* Zn2GeF6 (space group #162): r2SCAN + SOC bandgap (r2SCAN, SOC included) 3.85 eV
* HgSrCs2F6 (space group #225): r2SCAN + SOC bandgap (r2SCAN, SOC included) 3.87 eV
* CaCsHF2 (space group #123): r2SCAN + SOC bandgap (r2SCAN, SOC included) 4.90 eV
* VZn2BiO6 (space group #2): r2SCAN + SOC bandgap (r2SCAN, SOC included) 2.99 eV; vs measured: band gap = 2.4 eV (powder, diffuse reflectance)
* TiAcKS4 (space group #11): r2SCAN + SOC bandgap (r2SCAN, SOC included) 2.51 eV
* InLaS2 (space group #194): r2SCAN + SOC bandgap (r2SCAN, SOC included) 1.58 eV
* BaTi2F10 (space group C2/c): r2SCAN + SOC bandgap (r2SCAN, SOC included) 4.58 eV
* C8H8BrNO2 (space group P21): r2SCAN + SOC bandgap (r2SCAN, SOC included) 2.60 eV